- Mg₂CdZn₃O₆ (space group R3, No. 146), -1.2% strain applied along the [0001] axis: PET-OMat-S (machine-learned potential) min. optical phonon freq. at Γ (imag. as negative) 75.83 cm-1
- MnCoPtNi (space group Pmmm, No. 47): PBE a-axis length 3.687 Å, unit-cell parameter b 3.697 Å, length of lattice vector c 3.720 Å, ρ 12.04 g/cm³, mean nearest-neighbor separation 2.611 Å
- TaMnCoAl (space group F4̄3m, No. 216): LDA formation energy -0.43 eV per atom
- ordered GaP₀.₂As₀.₈ (space group I4̄, No. 82), (001) plane strained biaxially by -1.5%: PBE0 computed direct band gap 2.021 eV; vs measured: unstrained GaP0.2As0.8 (alloy, F-43m): band gap = 1.62 eV (300 K)
- In₂S₂Se (space group P3̄m1, No. 164): PBE+D3(BJ) average DOS within approximately ±0.2 eV of the Fermi level 0.340 states/eV per atom
- IrCo (space group R3̄m, No. 166): r2SCAN (remark: not the ground state; doubtful: it includes the strain energy of another functional's geometry) formation energy 0.03 eV per atom
- cubic perovskite SrFeO₃, NM calculation: HSE06 computed energy band gap 0.00 eV; vs measured: SrFeO3 (Pm-3m): band gap = 0.0 eV (film, ellipsometry)
- SiSSe (space group P3m1), +2.25% shear strain between [1-100] and [0001]: r2SCAN0 computed direct band gap 3.105 eV
- CrTe₂, two-dimensional crystal: PBE average DOS within approximately ±0.2 eV of the Fermi level 0.603 states/eV per atom, spin polarization P close to the Fermi level 66.66 %, highest spin magnetic moment among all atomic sites 2.679 μ_B
- SnSrHf₂O₆ (space group Pmm2, No. 25): PBEsol (remark: doubtful) harmonic mean of the directional hole effective masses 1.351 m_e
- Sr₃HfSn₂S₉ (space group Cmmm, No. 65): PET-OMat-S (machine-learned potential) min. optical phonon freq. at Γ (imag. as negative) -122.5 cm-1
- ordered Hg₀.₅Zn₀.₅Se₀.₅Te₀.₅ (space group R3m, No. 160), (0001) plane strained biaxially by +2.4%: PBE strain perpendicular to the (0001) plane -1.568 %
- Zn2ScAl3O8 (space group R-3m): SevenNet-0 (machine-learned potential) VRH shear modulus G 81.45 GPa, polycrystalline Young's modulus (Hill) 211.1 GPa, elastic tensor component C11 292.6 GPa, elastic tensor component C12 111.8 GPa, elastic tensor component C13 102.5 GPa, elastic tensor component C33 335.3 GPa
- ordered InTe₀.₅Se₀.₂₅S₀.₂₅ (space group Pm, No. 6): MACE-MPA-0 (machine-learned potential) formation energy -0.37 eV per atom
- SnGe₂O₆ (space group C2, No. 5): rigid-ion Morse (force field) min. optical phonon freq. at Γ (imag. as negative) 76.51 cm-1
- VCoSi (space group F-43m), +1% biaxial strain in the (001) plane: PBEsol (remark: doubtful) static dielectric constant 43.2
- Pd₂IrPtGe₄ (space group Pm, No. 6): PBEsol average Ir-site bond length (6 nearest neighbors) 2.523 Å
- HfTi₃C₃N (space group R3m, No. 160), (0001) plane strained biaxially by -0.5%: PBEsol average DOS within approximately ±0.2 eV of the Fermi level 0.179 states/eV per atom, E(ε) − E(0) 1.017 meV atom⁻¹, mean biaxial stress (tension positive) -3.029 GPa
- RuCo₂NiSi₈ (space group R3m, No. 160), (101̄0) plane strained biaxially by +2%: PBEsol average DOS within approximately ±0.4 eV of the Fermi level 0.335 states/eV per atom
- CoPtSSe (space group P6̄m2, No. 187): r2SCAN (remark: not the ground state; doubtful: it includes the strain energy of another functional's geometry) formation energy -0.12 eV per atom
- LiV₂O₄ spinel: SCAN average DOS within approximately ±0.4 eV of the Fermi level 0.290 states/eV per atom, spin polarization P close to the Fermi level 91.85 %, highest spin magnetic moment among all atomic sites 1.408 μ_B
- marcasite-type FeSe₂, +2.4% strain applied along the [010] axis: PBEsol (remark: doubtful) computed direct band gap 0.834 eV
- perovskite TlMnF₃, +1.5% strain applied along the [001] axis: PBE harmonic mean of the directional hole effective masses 3.269 m_e, highest spin magnetic moment among all atomic sites 4.410 μ_B, E(ε) − E(0) 0.584 meV atom⁻¹, σ_uniaxial (tensile > 0) 0.982 GPa; vs measured: unstrained TlMnF3 (Pm-3m): ordered moment = 4.9 μB (for Mn, neutron powder diffraction)
- SiGe (space group P3m1): LDA VRH shear modulus G 56.86 GPa, polycrystalline Young's modulus (Hill) 139.4 GPa, elastic tensor component C11 168.2 GPa, elastic tensor component C12 50.05 GPa, elastic tensor component C13 34.34 GPa